| Crystal | Symmetry | System | Functional | Calculated min. direct gap [eV] | measured |
|---|---|---|---|---|---|
| BaBiSbO6 | P312 | - | r²SCAN+D3(BJ)-ATM | 2.470 | - |
| ZnWO4 | P2/c | -2% uniaxial strain along [010] | AM05 | 2.874 | - |
| Be-Ir-Al compound Be₄IrAl | F4̄3m | - | CAM-B3LYP | 3.673 | - |
| skippenite (Bi₂Se₂Te) | - | - | HSE06+D3(BJ) | 1.060 | Bi2Se2Te (alloy, R-3m): band gap 0.25 eV (ARPES at 10-80 K) |
| geikielite (magnesium titanium trioxide) | R3̄ | - | DD-PBE0 | 5.872 | band gap 3.7 eV (298 K) |
| InAsS4 | I-4 | - | GGA-PBEsol | 2.054 | - |
| Ga4Te2SeS | R3m | - | rVV10 | 0.224 | - |
| In2BiSbS6 | Pmn21 | - | PBEsol+D3(BJ) | 1.456 | - |